| Formula | Space group | Case | Functional | Remark | Computed Eg^dir [eV] | expt. |
|---|---|---|---|---|---|---|
| 2H-WTe2 | P63/mmc | - | AM05 | - | 1.008 | - |
| (100)-oriented Ge2 Pd1 Ru1 surface | P21 | 4.9 Å thick film | PBE | doubtful: the gap is so narrow that the bands may be crossed or inverted | 0.268 | - |
| (010)-oriented M'-type YTaO4 surface | - | 16.3 Å thick film | PBE0@PBE | - | 6.903 | bulk YTaO4 (C2/c): band gap 5.0 eV (transmittance) |
| ε-MoO3 | - | nanosheet, 1L nanosheet | PBE0@PBE | - | 4.829 | MoO3 (orthorhombic alpha-MoO3, Pnma): smallest direct gap 3.2 eV (nanostructure, diffuse reflectance spectroscopy) |
| Bi1 I1 Se1 | Pnma | - | r²SCAN | - | 1.847 | Bi1 I1 Se1 (Pnma): smallest direct gap 1.39 eV (film, room-temperature photoluminescence peak) |
| (100)-oriented Al1 Ga1 S3 surface | C2/m | 7.6 Å thick film | PBE | - | 1.352 | - |
| rhombohedral BN | - | nanosheet, 4 layers thick | r2SCAN+rVV10 | - | 4.932 | BN (hexagonal (h-BN), P63/mmc): smallest direct gap 6.4 eV (film, 300 K, photocurrent spectroscopy) |
| ZnSe | P4/nmm | sheet, 4 layers | HSE06@PBE | - | 2.652 | bulk ZnSe (cubic, F-43m): band gap 2.8 eV |
| HfZrO4 | I41/a | (110) surface, 7.1 Å film | PBE0@PBE | - | 6.374 | - |
| (100)-oriented Ge1 O4 Si1 surface | Pmn21 | 8.3 Å thick film | HSE06@PBE | - | 2.970 | - |
| (11-20)-oriented Pb1 S1 Se1 Sn1 surface | R3m | 6.3 Å thick film | rVV10 | - | 0.610 | - |
| Mg1 O1 | - | (110)-oriented film, roughly 8 Å in thickness, outermost Mg sites occupied by Cd | HSE06@PBE | - | 2.416 | - |
| (0001)-oriented alpha-Ga2O3 surface | R-3c | 6.7 Å thick film | LDA | - | 3.100 | bulk Ga2O3 (corundum, R-3c): smallest direct gap 5.32 eV |
| TiSiC2 | P3m1 | (11-20) surface, 8.1 Å film | HSEsol | - | 1.877 | - |
| (110)-oriented zinc-blende AlP surface | F-43m | 3.9 Å thick film | HSE06 | - | 3.251 | bulk AlP (F-43m): smallest direct gap 3.6 eV (298 K) |
| GeSb2STe3 | R3m | sheet, 1 layer | HSE06 | - | 0.729 | - |